Relaxed structures from a DFT study of Li on Si's site in Si (Fd-3m)

They can include metastable forms and reference structures, such as a clean host or a free molecule. Learned potentials proposed many of the starting structures, and made any amorphous part.

A periodic cell (LiSi53, charge +2, net moment 1 μB), relaxed in r2SCAN with forces of up to 0.12 eV/Å left:
54
Lattice="8.1665 -8.1665 0 8.1665 0 8.1665 0 -8.1665 8.1665" pbc="T T T"
Si 7.442 -6.068 2.12
Si 4.776 -3.397 2.06
Si 2.134 -0.759 2.181
Si 8.808 -10.204 3.417
Si 6.135 -7.504 3.402
Si 3.4 -4.759 3.397
Si 4.784 -6.096 4.747
Si 7.485 -8.834 4.789
Si 10.21 -6.109 4.79
Si 2.062 -3.387 4.761
Si 7.463 -3.399 4.758
Si 4.759 -0.695 4.763
Si 8.822 -12.893 6.119
Si 6.125 -10.191 6.145
Si 11.563 -10.194 6.141
Si 3.433 -7.476 6.112
Si 8.85 -7.474 6.134
Si 6.129 -4.759 6.138
Si 2.293 -5.851 7.322
Si 7.197 -0.947 7.299
Si 7.499 -11.534 7.496
Si 4.784 -8.814 7.496
Si 10.206 -8.829 7.488
Si 7.494 -6.115 7.486
Si 12.908 -6.118 7.496
Si 4.757 -3.401 7.48
Si 10.2 -3.404 7.505
Li 8.929 -15.728 8.376
Si 6.141 -12.931 8.81
Si 3.402 -10.181 8.816
Si 11.611 -12.871 8.93
Si 14.235 -10.251 8.928
Si 8.859 -10.185 8.858
Si 6.142 -7.465 8.858
Si 11.561 -7.481 8.856
Si 8.844 -4.764 8.857
Si 10.213 -11.517 10.233
Si 7.498 -8.827 10.205
Si 12.898 -8.832 10.228
Si 4.799 -6.113 10.223
Si 10.21 -6.116 10.205
Si 7.489 -3.426 10.223
Si 11.58 -15.599 11.583
Si 8.884 -12.924 11.568
Si 14.29 -12.917 11.609
Si 6.139 -10.183 11.561
Si 11.573 -10.192 11.618
Si 8.853 -7.471 11.567
Si 10.207 -8.806 12.937
Si 7.505 -6.122 12.926
Si 12.935 -11.555 12.961
Si 14.273 -15.605 14.282
Si 11.567 -12.912 14.309
Si 8.882 -10.206 14.285

A periodic cell (LiSi53, charge +2, net moment 1 μB), relaxed in HSE06:
54
Lattice="8.1665 -8.1665 0 8.1665 0 8.1665 0 -8.1665 8.1665" pbc="T T T"
Si 7.312 -6.041 2.149
Si 4.753 -3.413 2.069
Si 2.13 -0.857 2.153
Si 8.791 -10.25 3.421
Si 6.083 -7.539 3.423
Si 3.38 -4.785 3.397
Si 7.472 -8.861 4.774
Si 4.747 -6.118 4.761
Si 10.187 -6.145 4.761
Si 2.049 -3.419 4.763
Si 7.443 -3.368 4.794
Si 4.796 -0.721 4.793
Si 8.811 -12.932 6.106
Si 6.105 -10.226 6.118
Si 11.553 -10.212 6.127
Si 3.403 -7.519 6.104
Si 8.829 -7.502 6.122
Si 6.12 -4.781 6.126
Si 2.138 -6.031 7.354
Si 7.413 -0.751 7.444
Si 7.485 -11.561 7.468
Si 10.195 -8.852 7.474
Si 4.771 -8.847 7.469
Si 7.481 -6.136 7.474
Si 12.891 -6.14 7.472
Si 4.804 -3.364 7.454
Si 10.192 -3.442 7.472
Si 6.101 -12.927 8.783
Si 11.611 -12.889 8.805
Si 3.406 -10.232 8.783
Si 8.838 -10.213 8.834
Si 6.123 -7.496 8.835
Si 11.547 -7.498 8.84
Si 8.835 -4.786 8.842
Si 14.292 -10.204 8.883
Li 9.929 -14.569 9.896
Si 10.204 -11.567 10.178
Si 12.892 -8.857 10.196
Si 7.489 -8.846 10.184
Si 4.767 -6.13 10.177
Si 10.197 -6.137 10.191
Si 7.473 -3.439 10.193
Si 6.134 -10.197 11.548
Si 11.598 -15.664 11.586
Si 8.835 -12.902 11.586
Si 14.271 -12.942 11.569
Si 11.558 -10.229 11.57
Si 8.84 -7.492 11.551
Si 12.918 -11.582 12.918
Si 10.202 -8.844 12.896
Si 7.487 -6.133 12.898
Si 14.309 -15.613 14.305
Si 11.557 -12.941 14.27
Si 8.89 -10.187 14.305

A periodic cell (LiSi53, charge +3), relaxed in HSE06 with forces of up to 0.12 eV/Å left:
54
Lattice="8.1665 -8.1665 0 8.1665 0 8.1665 0 -8.1665 8.1665" pbc="T T T"
Si 4.752 -3.414 2.056
Si 7.311 -6.029 2.172
Si 2.138 -0.865 2.18
Si 8.775 -10.252 3.426
Si 6.087 -7.554 3.42
Si 3.38 -4.789 3.377
Si 4.757 -6.103 4.739
Si 2.067 -3.419 4.746
Si 7.465 -8.867 4.786
Si 10.183 -6.15 4.777
Si 7.433 -3.38 4.775
Si 4.786 -0.735 4.776
Si 8.77 -12.919 6.092
Si 6.097 -10.226 6.127
Si 11.548 -10.212 6.123
Si 3.413 -7.548 6.088
Si 8.825 -7.51 6.128
Si 6.124 -4.786 6.121
Si 2.286 -5.871 7.202
Si 7.287 -0.879 7.322
Si 4.798 -3.371 7.429
Si 7.471 -11.556 7.485
Si 4.768 -8.852 7.486
Si 10.194 -8.856 7.472
Si 7.478 -6.14 7.472
Si 12.885 -6.142 7.483
Si 10.19 -3.448 7.483
Si 6.102 -12.941 8.793
Si 3.392 -10.231 8.793
Si 8.832 -10.206 8.829
Si 6.125 -7.497 8.831
Si 11.54 -7.504 8.839
Si 8.828 -4.792 8.838
Si 11.629 -12.862 8.86
Si 14.266 -10.235 8.916
Li 9.97 -14.563 9.878
Si 10.182 -11.548 10.193
Si 7.481 -8.851 10.181
Si 12.877 -8.857 10.201
Si 4.776 -6.151 10.191
Si 10.193 -6.139 10.182
Si 7.475 -3.458 10.202
Si 6.128 -10.205 11.539
Si 8.835 -7.494 11.534
Si 11.591 -15.666 11.604
Si 8.839 -12.908 11.599
Si 14.259 -12.941 11.58
Si 11.558 -10.233 11.581
Si 12.911 -11.585 12.935
Si 10.183 -8.843 12.883
Si 7.481 -6.15 12.882
Si 14.282 -15.603 14.289
Si 11.552 -12.947 14.281
Si 8.9 -10.214 14.288

A periodic cell (LiSi53, charge +2, net moment 1 μB), relaxed in DD-RSH-CAM:
54
Lattice="8.1665 -8.1665 0 8.1665 0 8.1665 0 -8.1665 8.1665" pbc="T T T"
Si 7.316 -6.045 2.145
Si 4.754 -3.413 2.068
Si 2.127 -0.853 2.149
Si 8.791 -10.249 3.42
Si 6.084 -7.539 3.421
Si 3.38 -4.786 3.396
Si 7.472 -8.861 4.773
Si 4.746 -6.119 4.762
Si 10.187 -6.145 4.758
Si 2.049 -3.42 4.764
Si 7.444 -3.365 4.797
Si 4.799 -0.72 4.796
Si 8.81 -12.934 6.107
Si 6.105 -10.226 6.119
Si 11.553 -10.212 6.127
Si 3.401 -7.52 6.105
Si 8.83 -7.502 6.121
Si 6.12 -4.781 6.126
Si 2.132 -6.037 7.358
Si 7.485 -11.561 7.468
Si 10.195 -8.852 7.473
Si 4.771 -8.846 7.469
Si 7.481 -6.136 7.474
Si 12.891 -6.14 7.471
Si 4.805 -3.362 7.456
Si 10.192 -3.442 7.471
Si 7.422 -0.741 7.452
Si 6.101 -12.928 8.783
Si 11.609 -12.891 8.803
Si 3.405 -10.232 8.783
Si 8.838 -10.213 8.835
Si 6.122 -7.495 8.835
Si 11.547 -7.499 8.84
Si 8.835 -4.785 8.842
Si 14.295 -10.201 8.882
Li 9.928 -14.57 9.897
Si 10.204 -11.569 10.178
Si 12.893 -8.857 10.196
Si 7.489 -8.846 10.183
Si 4.765 -6.13 10.177
Si 10.197 -6.137 10.19
Si 7.473 -3.439 10.193
Si 6.134 -10.197 11.548
Si 11.598 -15.666 11.586
Si 8.833 -12.902 11.586
Si 14.27 -12.942 11.568
Si 11.558 -10.23 11.569
Si 8.84 -7.492 11.55
Si 12.918 -11.582 12.918
Si 10.201 -8.844 12.895
Si 7.486 -6.134 12.896
Si 14.313 -15.613 14.308
Si 11.557 -12.942 14.269
Si 8.89 -10.183 14.308

A periodic cell (LiSi53, charge -2, net moment 1 μB), relaxed in DD-RSH-CAM with forces of up to 0.10 eV/Å left:
54
Lattice="8.1665 -8.1665 0 8.1665 0 8.1665 0 -8.1665 8.1665" pbc="T T T"
Si 7.537 -6.148 2.017
Si 4.781 -3.416 2.028
Si 2.243 -0.869 2.25
Si 8.834 -10.247 3.439
Si 6.132 -7.423 3.382
Si 3.396 -4.757 3.416
Si 7.473 -8.822 4.734
Si 10.197 -6.101 4.74
Si 4.746 -6.144 4.77
Si 2.013 -3.437 4.807
Si 7.504 -3.382 4.764
Si 4.794 -0.649 4.801
Si 6.126 -10.201 6.114
Si 11.578 -10.216 6.127
Si 8.849 -7.479 6.115
Si 3.352 -7.421 6.144
Si 6.101 -4.738 6.115
Si 8.878 -12.985 6.173
Si 4.748 -8.816 7.444
Si 10.19 -3.379 7.445
Si 7.488 -11.582 7.467
Si 10.214 -8.841 7.478
Si 7.477 -6.108 7.463
Si 12.957 -6.118 7.467
Si 4.757 -3.399 7.522
Si 7.606 -0.565 7.534
Si 1.906 -6.256 7.571
Si 11.504 -12.975 8.748
Si 14.34 -10.146 8.743
Si 3.428 -10.222 8.817
Si 8.849 -10.215 8.843
Si 6.116 -7.478 8.839
Si 11.587 -7.477 8.844
Si 8.846 -4.747 8.837
Si 6.162 -12.957 8.868
Li 8.976 -15.834 9.086
Si 10.217 -11.599 10.181
Si 7.487 -8.84 10.196
Si 12.982 -8.839 10.176
Si 4.735 -6.095 10.16
Si 10.208 -6.117 10.194
Si 7.469 -3.362 10.161
Si 14.296 -12.924 11.536
Si 11.569 -10.187 11.523
Si 11.617 -15.627 11.603
Si 8.805 -12.92 11.556
Si 6.12 -10.194 11.579
Si 8.849 -7.48 11.576
Si 12.929 -11.552 12.89
Si 10.222 -8.849 12.929
Si 7.48 -6.108 12.928
Si 14.343 -15.677 14.325
Si 11.578 -12.92 14.281
Si 8.795 -10.165 14.295

A periodic cell (LiSi53, charge -3), relaxed in DD-RSH-CAM:
54
Lattice="8.1665 -8.1665 0 8.1665 0 8.1665 0 -8.1665 8.1665" pbc="T T T"
Si 7.463 -6.073 2.013
Si 4.764 -3.405 2.027
Si 2.09 -0.717 2.017
Si 8.914 -10.207 3.389
Si 6.135 -7.415 3.385
Si 3.402 -4.763 3.43
Si 7.5 -8.834 4.699
Si 10.205 -6.128 4.707
Si 4.738 -6.165 4.788
Si 2.003 -3.428 4.793
Si 7.518 -3.382 4.787
Si 4.781 -0.646 4.785
Si 6.139 -10.192 6.094
Si 11.585 -10.227 6.127
Si 8.848 -7.481 6.104
Si 6.104 -4.75 6.123
Si 8.894 -12.986 6.171
Si 3.345 -7.436 6.17
Si 7.483 -11.587 7.453
Si 4.742 -8.849 7.452
Si 10.213 -8.847 7.47
Si 7.483 -6.119 7.473
Si 12.957 -6.116 7.454
Si 4.759 -3.41 7.533
Si 10.217 -3.379 7.455
Si 7.613 -0.556 7.54
Si 1.886 -6.276 7.587
Si 14.349 -10.148 8.748
Si 11.501 -12.995 8.755
Si 8.844 -10.221 8.838
Si 6.108 -7.49 8.838
Si 11.589 -7.479 8.836
Si 8.854 -4.745 8.838
Si 6.114 -12.913 8.869
Si 3.422 -10.223 8.869
Li 8.815 -15.692 9.097
Si 10.21 -11.608 10.181
Si 7.484 -8.848 10.201
Si 12.986 -8.836 10.177
Si 4.721 -6.122 10.179
Si 10.213 -6.121 10.199
Si 7.492 -3.349 10.175
Si 14.302 -12.931 11.52
Si 11.571 -10.194 11.52
Si 11.572 -15.707 11.557
Si 8.793 -12.922 11.562
Si 6.122 -10.209 11.593
Si 8.848 -7.484 11.582
Si 12.937 -11.562 12.884
Si 10.226 -8.855 12.933
Si 7.475 -6.108 12.933
Si 14.335 -15.695 14.32
Si 11.567 -12.933 14.262
Si 8.807 -10.164 14.32

A periodic cell (LiSi53, charge +3), relaxed in DD-RSH-CAM with forces of up to 0.12 eV/Å left:
54
Lattice="8.1665 -8.1665 0 8.1665 0 8.1665 0 -8.1665 8.1665" pbc="T T T"
Si 4.752 -3.414 2.054
Si 7.312 -6.032 2.169
Si 2.135 -0.864 2.177
Si 8.774 -10.252 3.425
Si 6.088 -7.555 3.419
Si 3.379 -4.79 3.377
Si 4.756 -6.104 4.739
Si 2.066 -3.419 4.746
Si 7.465 -8.867 4.786
Si 10.183 -6.15 4.775
Si 7.434 -3.378 4.777
Si 4.788 -0.734 4.778
Si 8.769 -12.921 6.093
Si 6.096 -10.226 6.129
Si 11.548 -10.212 6.122
Si 3.411 -7.548 6.09
Si 8.825 -7.509 6.127
Si 6.124 -4.787 6.121
Si 2.284 -5.873 7.206
Si 7.293 -0.873 7.33
Si 4.8 -3.369 7.429
Si 7.471 -11.556 7.485
Si 4.768 -8.851 7.486
Si 10.194 -8.856 7.472
Si 7.478 -6.14 7.471
Si 12.884 -6.143 7.483
Si 10.19 -3.448 7.482
Si 6.102 -12.942 8.792
Si 3.391 -10.23 8.792
Si 8.834 -10.207 8.83
Si 6.124 -7.496 8.832
Si 11.54 -7.505 8.839
Si 8.828 -4.792 8.838
Si 11.63 -12.862 8.859
Si 14.269 -10.233 8.917
Li 9.97 -14.563 9.877
Si 10.182 -11.549 10.193
Si 7.48 -8.851 10.18
Si 12.876 -8.857 10.201
Si 4.775 -6.151 10.191
Si 10.193 -6.139 10.18
Si 7.474 -3.46 10.202
Si 6.128 -10.205 11.538
Si 8.835 -7.494 11.532
Si 11.591 -15.668 11.603
Si 8.838 -12.908 11.598
Si 14.258 -12.941 11.581
Si 11.558 -10.234 11.582
Si 12.911 -11.585 12.936
Si 10.182 -8.843 12.882
Si 7.482 -6.15 12.881
Si 14.286 -15.603 14.291
Si 11.552 -12.947 14.281
Si 8.9 -10.211 14.29

A periodic cell (LiSi53, charge -1), relaxed in DD-RSH-CAM with forces of up to 0.10 eV/Å left:
54
Lattice="8.1665 -8.1665 0 8.1665 0 8.1665 0 -8.1665 8.1665" pbc="T T T"
Si 4.763 -3.396 2.042
Si 7.44 -6.067 2.131
Si 2.225 -0.848 2.293
Si 8.825 -10.261 3.443
Si 6.109 -7.486 3.401
Si 3.398 -4.771 3.402
Si 7.483 -8.84 4.759
Si 4.75 -6.141 4.772
Si 10.213 -6.114 4.763
Si 2.032 -3.444 4.799
Si 7.505 -3.384 4.769
Si 4.806 -0.669 4.797
Si 6.119 -10.206 6.123
Si 11.582 -10.219 6.121
Si 8.851 -7.482 6.122
Si 3.357 -7.431 6.135
Si 6.112 -4.747 6.112
Si 8.882 -12.977 6.153
Si 7.505 -11.572 7.458
Si 4.755 -8.808 7.451
Si 10.218 -8.847 7.472
Si 7.482 -6.112 7.466
Si 12.944 -6.133 7.459
Si 4.762 -3.403 7.511
Si 10.18 -3.384 7.453
Si 7.57 -0.582 7.528
Si 1.939 -6.221 7.55
Si 11.525 -12.97 8.75
Si 14.333 -10.163 8.746
Si 6.156 -12.951 8.815
Si 3.382 -10.176 8.797
Si 8.854 -10.21 8.84
Si 6.126 -7.478 8.84
Si 11.581 -7.483 8.84
Si 8.846 -4.755 8.839
Li 8.953 -15.795 9.019
Si 10.233 -11.586 10.167
Si 12.962 -8.859 10.164
Si 7.496 -8.839 10.192
Si 4.75 -6.097 10.16
Si 10.207 -6.125 10.19
Si 7.468 -3.375 10.159
Si 14.297 -12.924 11.542
Si 11.572 -10.197 11.537
Si 11.635 -15.621 11.611
Si 8.862 -12.908 11.568
Si 6.137 -10.197 11.566
Si 8.849 -7.48 11.571
Si 12.933 -11.56 12.9
Si 10.218 -8.845 12.924
Si 7.484 -6.113 12.925
Si 14.336 -15.679 14.308
Si 11.578 -12.914 14.29
Si 8.805 -10.162 14.292

A periodic cell (LiSi53, charge +1), relaxed in DD-RSH-CAM:
54
Lattice="8.1665 -8.1665 0 8.1665 0 8.1665 0 -8.1665 8.1665" pbc="T T T"
Si 4.766 -3.398 2.09
Si 7.186 -5.937 2.282
Si 2.237 -0.975 2.282
Si 3.384 -4.782 3.403
Si 8.785 -10.284 3.45
Si 6.045 -7.547 3.455
Si 7.481 -8.853 4.787
Si 4.737 -6.104 4.799
Si 10.188 -6.144 4.753
Si 2.062 -3.43 4.8
Si 7.482 -3.342 4.82
Si 4.822 -0.682 4.82
Si 8.829 -12.961 6.101
Si 6.102 -10.234 6.114
Si 11.591 -10.21 6.133
Si 3.376 -7.503 6.098
Si 8.841 -7.492 6.133
Si 6.122 -4.742 6.134
Si 1.946 -6.229 7.397
Si 7.502 -11.569 7.458
Si 10.214 -8.853 7.473
Si 4.768 -8.832 7.456
Si 7.479 -6.118 7.472
Si 12.909 -6.141 7.452
Si 4.81 -3.356 7.51
Si 10.189 -3.422 7.452
Si 7.713 -0.446 7.599
Si 11.52 -12.982 8.716
Si 6.089 -12.912 8.783
Si 3.421 -10.242 8.78
Si 8.846 -10.212 8.833
Si 14.4 -10.097 8.77
Si 6.123 -7.488 8.832
Si 11.566 -7.49 8.84
Si 8.842 -4.766 8.84
Li 9.318 -15.165 9.538
Si 10.219 -11.604 10.132
Si 4.732 -6.114 10.133
Si 12.935 -8.873 10.157
Si 7.494 -8.84 10.18
Si 10.202 -6.13 10.186
Si 7.459 -3.396 10.155
Si 14.265 -12.935 11.515
Si 11.564 -10.237 11.514
Si 11.605 -15.639 11.574
Si 8.859 -12.897 11.572
Si 6.149 -10.181 11.574
Si 8.846 -7.487 11.555
Si 12.92 -11.58 12.884
Si 10.226 -8.863 12.873
Si 7.47 -6.109 12.874
Si 14.381 -15.623 14.336
Si 11.563 -12.934 14.258
Si 8.877 -10.114 14.338

A periodic cell (LiSi53, net moment 1 μB), relaxed in DD-RSH-CAM:
54
Lattice="8.1665 -8.1665 0 8.1665 0 8.1665 0 -8.1665 8.1665" pbc="T T T"
Si 7.462 -6.095 2.071
Si 4.771 -3.405 2.052
Si 2.085 -0.719 2.084
Si 8.858 -10.205 3.411
Si 6.138 -7.478 3.408
Si 3.405 -4.769 3.418
Si 7.496 -8.843 4.762
Si 4.772 -6.129 4.771
Si 10.212 -6.126 4.763
Si 2.047 -3.401 4.773
Si 7.493 -3.408 4.768
Si 4.769 -0.68 4.769
Si 8.837 -12.924 6.126
Si 6.134 -10.205 6.126
Si 11.579 -10.21 6.141
Si 3.417 -7.5 6.128
Si 8.855 -7.487 6.131
Si 6.129 -4.764 6.141
Si 2.166 -6.005 7.384
Si 7.379 -0.79 7.389
Si 7.487 -11.563 7.491
Si 4.775 -8.852 7.493
Si 10.215 -8.845 7.49
Si 7.495 -6.126 7.489
Si 12.933 -6.12 7.492
Si 4.771 -3.403 7.501
Si 10.218 -3.404 7.491
Li 8.867 -15.662 8.731
Si 6.131 -12.93 8.854
Si 11.59 -12.919 8.868
Si 3.411 -10.211 8.856
Si 8.857 -10.211 8.855
Si 14.286 -10.219 8.866
Si 6.132 -7.485 8.855
Si 11.577 -7.487 8.856
Si 8.852 -4.762 8.855
Si 10.211 -11.571 10.216
Si 7.493 -8.849 10.207
Si 12.941 -8.839 10.215
Si 4.77 -6.132 10.216
Si 10.216 -6.123 10.208
Si 7.498 -3.4 10.213
Si 11.571 -15.658 11.577
Si 8.849 -12.937 11.573
Si 14.298 -12.929 11.574
Si 6.135 -10.205 11.581
Si 11.578 -10.208 11.574
Si 8.854 -7.487 11.569
Si 12.937 -11.569 12.933
Si 10.214 -8.846 12.926
Si 7.494 -6.128 12.924
Si 14.289 -15.639 14.291
Si 11.573 -12.931 14.295
Si 8.864 -10.214 14.291

A periodic cell (LiSi53, charge +1), relaxed in HSE06 with forces of up to 0.11 eV/Å left:
54
Lattice="8.1665 -8.1665 0 8.1665 0 8.1665 0 -8.1665 8.1665" pbc="T T T"
Si 4.764 -3.402 2.054
Si 7.425 -6.071 2.161
Si 2.096 -0.737 2.16
Si 8.818 -10.218 3.417
Si 6.114 -7.515 3.419
Si 3.396 -4.771 3.397
Si 7.482 -8.852 4.784
Si 4.769 -6.113 4.759
Si 10.211 -6.122 4.785
Si 2.053 -3.401 4.761
Si 7.475 -3.4 4.765
Si 4.762 -0.691 4.763
Si 8.83 -12.914 6.109
Si 6.117 -10.214 6.136
Si 11.568 -10.208 6.133
Si 3.423 -7.497 6.105
Si 8.845 -7.487 6.133
Si 6.126 -4.764 6.133
Si 2.227 -5.943 7.34
Si 7.335 -0.827 7.383
Si 7.495 -11.559 7.487
Si 4.774 -8.836 7.487
Si 10.207 -8.846 7.484
Si 7.487 -6.125 7.485
Si 12.919 -6.136 7.487
Si 4.767 -3.4 7.485
Si 10.199 -3.413 7.489
Li 8.877 -15.621 8.565
Si 6.148 -12.956 8.814
Si 3.378 -10.183 8.815
Si 11.602 -12.898 8.875
Si 8.852 -10.204 8.853
Si 14.264 -10.235 8.874
Si 6.13 -7.481 8.853
Si 11.564 -7.493 8.854
Si 8.84 -4.767 8.855
Si 10.211 -11.557 10.209
Si 12.918 -8.851 10.21
Si 7.488 -8.846 10.2
Si 4.776 -6.123 10.208
Si 10.205 -6.127 10.199
Si 7.48 -3.414 10.21
Si 11.578 -15.625 11.585
Si 8.876 -12.923 11.584
Si 14.292 -12.934 11.585
Si 6.13 -10.202 11.565
Si 11.566 -10.207 11.586
Si 8.846 -7.486 11.562
Si 12.929 -11.571 12.934
Si 10.2 -8.838 12.924
Si 7.492 -6.136 12.925
Si 14.276 -15.644 14.28
Si 11.573 -12.926 14.304
Si 8.861 -10.218 14.284

A periodic cell (LiSi53, net moment 1 μB), relaxed in HSE06 with forces of up to 0.13 eV/Å left:
54
Lattice="8.1665 -8.1665 0 8.1665 0 8.1665 0 -8.1665 8.1665" pbc="T T T"
Si 4.768 -3.398 2.062
Si 2.179 -0.814 2.191
Si 7.232 -5.88 2.319
Si 8.832 -10.24 3.418
Si 6.065 -7.518 3.446
Si 3.391 -4.771 3.399
Si 7.494 -8.845 4.762
Si 4.72 -6.117 4.801
Si 10.214 -6.125 4.762
Si 2.034 -3.424 4.777
Si 7.48 -3.356 4.797
Si 4.789 -0.666 4.772
Si 8.875 -12.969 6.128
Si 6.127 -10.213 6.114
Si 11.581 -10.211 6.109
Si 3.36 -7.474 6.146
Si 8.85 -7.481 6.12
Si 6.121 -4.756 6.126
Si 7.521 -11.564 7.453
Si 4.769 -8.833 7.457
Si 10.217 -8.846 7.464
Si 1.945 -6.225 7.512
Si 7.49 -6.119 7.473
Si 12.933 -6.142 7.457
Si 4.76 -3.4 7.493
Si 10.209 -3.402 7.464
Si 7.556 -0.604 7.488
Si 11.527 -12.977 8.76
Si 6.129 -12.921 8.785
Si 3.415 -10.208 8.806
Si 8.851 -10.198 8.835
Si 14.329 -10.171 8.77
Si 6.125 -7.483 8.834
Si 11.572 -7.484 8.835
Si 8.851 -4.756 8.837
Li 8.765 -15.575 9.13
Si 10.229 -11.574 10.152
Si 12.943 -8.855 10.161
Si 7.495 -8.833 10.187
Si 4.753 -6.107 10.161
Si 10.208 -6.125 10.187
Si 7.479 -3.381 10.165
Si 14.291 -12.92 11.531
Si 11.579 -10.212 11.534
Si 11.606 -15.627 11.576
Si 8.89 -12.876 11.594
Si 6.141 -10.186 11.563
Si 8.853 -7.482 11.562
Si 12.938 -11.565 12.899
Si 10.23 -8.847 12.9
Si 7.486 -6.106 12.9
Si 14.332 -15.655 14.285
Si 11.583 -12.923 14.277
Si 8.866 -10.161 14.304

A periodic cell (LiSi53, charge +1, net moment 2 μB), relaxed in DD-RSH-CAM:
54
Lattice="8.1665 -8.1665 0 8.1665 0 8.1665 0 -8.1665 8.1665" pbc="T T T"
Si 4.763 -3.403 2.061
Si 7.436 -6.082 2.169
Si 2.082 -0.727 2.167
Si 8.815 -10.218 3.424
Si 6.113 -7.517 3.424
Si 3.393 -4.774 3.399
Si 7.48 -8.852 4.793
Si 4.77 -6.112 4.759
Si 10.211 -6.122 4.792
Si 2.055 -3.397 4.758
Si 7.471 -3.403 4.764
Si 4.761 -0.694 4.763
Si 8.825 -12.909 6.096
Si 6.115 -10.218 6.142
Si 11.569 -10.21 6.136
Si 3.424 -7.506 6.097
Si 8.846 -7.488 6.14
Si 6.123 -4.764 6.137
Si 2.223 -5.944 7.315
Si 7.348 -0.816 7.365
Si 7.495 -11.563 7.489
Si 4.77 -8.837 7.489
Si 10.208 -8.849 7.486
Si 7.485 -6.125 7.486
Si 12.922 -6.136 7.489
Si 4.77 -3.396 7.492
Si 10.197 -3.41 7.49
Li 8.885 -15.614 8.592
Si 6.151 -12.96 8.821
Si 3.373 -10.18 8.822
Si 11.598 -12.903 8.869
Si 8.851 -10.205 8.852
Si 14.273 -10.225 8.871
Si 6.128 -7.482 8.852
Si 11.563 -7.492 8.853
Si 8.841 -4.769 8.853
Si 10.208 -11.561 10.205
Si 7.488 -8.845 10.199
Si 12.919 -8.848 10.207
Si 4.772 -6.126 10.206
Si 10.204 -6.128 10.2
Si 7.484 -3.413 10.207
Si 11.578 -15.626 11.59
Si 8.876 -12.922 11.59
Si 14.287 -12.929 11.578
Si 6.133 -10.2 11.565
Si 11.57 -10.213 11.578
Si 8.846 -7.487 11.562
Si 12.928 -11.571 12.935
Si 10.203 -8.843 12.914
Si 7.488 -6.131 12.914
Si 14.275 -15.636 14.272
Si 11.575 -12.925 14.309
Si 8.866 -10.222 14.273

A periodic cell (LiSi53, net moment 1 μB), relaxed in DD-RSH-CAM:
54
Lattice="8.1665 -8.1665 0 8.1665 0 8.1665 0 -8.1665 8.1665" pbc="T T T"
Si 4.769 -3.399 2.064
Si 2.193 -0.83 2.202
Si 7.24 -5.885 2.311
Si 8.828 -10.242 3.417
Si 6.064 -7.515 3.442
Si 3.39 -4.772 3.398
Si 7.493 -8.843 4.76
Si 4.719 -6.12 4.8
Si 10.212 -6.124 4.759
Si 2.035 -3.428 4.782
Si 7.483 -3.355 4.796
Si 4.793 -0.667 4.777
Si 8.873 -12.973 6.134
Si 6.127 -10.211 6.111
Si 11.58 -10.21 6.11
Si 3.357 -7.47 6.146
Si 8.85 -7.481 6.118
Si 6.119 -4.755 6.122
Si 7.519 -11.561 7.452
Si 4.77 -8.83 7.455
Si 10.217 -8.845 7.464
Si 1.938 -6.233 7.525
Si 7.489 -6.118 7.47
Si 12.932 -6.141 7.456
Si 4.76 -3.401 7.494
Si 10.205 -3.404 7.46
Si 7.569 -0.595 7.504
Si 11.524 -12.977 8.756
Si 6.13 -12.921 8.782
Si 3.414 -10.208 8.797
Si 8.851 -10.198 8.835
Si 14.331 -10.168 8.764
Si 6.126 -7.481 8.833
Si 11.572 -7.483 8.834
Si 8.85 -4.757 8.836
Li 8.765 -15.576 9.144
Si 10.229 -11.574 10.152
Si 12.944 -8.856 10.159
Si 7.496 -8.832 10.187
Si 4.754 -6.105 10.158
Si 10.206 -6.126 10.186
Si 7.476 -3.382 10.162
Si 14.29 -12.921 11.531
Si 11.579 -10.211 11.534
Si 11.608 -15.624 11.575
Si 8.887 -12.872 11.594
Si 6.142 -10.184 11.562
Si 8.852 -7.481 11.562
Si 12.938 -11.565 12.898
Si 10.228 -8.847 12.902
Si 7.485 -6.107 12.901
Si 14.337 -15.655 14.291
Si 11.582 -12.923 14.275
Si 8.858 -10.16 14.305
